Calculated properties

Crystal; Symmetry; Method; E_f [eV per atom]; measured
K2AlH4F; P4/mmm; DFT-r2SCAN; -0.92; -
tetragonal dimolybdenum nitride; -; DFT-PBEsol; -0.41; formation enthalpy = -69.61 kJ/mol, or -0.2405 eV/atom (powder, 298 K, combustion calorimetry)
CaGeN; C2/m; DFT-r2SCAN; -0.54; -
Ti5VC6; C2/m; DFT-r2SCAN; -0.91; -
Co3ZnB2; C2/m; DFT-r2SCAN; -0.17; -
Zr2ReIn; P4/mmm; DFT-PBEsol; -0.34; -
K2NaAs; P63/mmc; r2SCAN+rVV10; -0.52; -
Rb3Ga2As2; Immm; DFT-r2SCAN; -0.52; -